crystal	space group	method	calculated energy band gap [eV]	lab value
orthorhombic Ba$_2$BiInS$_5$	Cmc2$_1$	DFT-HSE06	2.3	band gap = 1.55 eV (UV-vis-NIR optical absorption)